Calculated properties

trigonal Ni9WCr2 in P-3m1 / PBEsol+SOC / magnetic moment 0.52 μB per atom
trigonal AlGa2N3 in P3m1, at 5 GPa / B1WC / calculated Eg 3.71 eV; vs observed: AlGa2N3 (alloy, P63mc): band gap 4.09 eV (film, photoluminescence peak)
tetragonal V2ScYO8 in I-4, -0.75% biaxial strain in the (001) plane / DFT (LDA) / calculated direct band gap 2.481 eV
hexagonal RuLi3 in P63/mmc / hybrid DFT (HSE06) / magnetic moment 0.28 μB per atom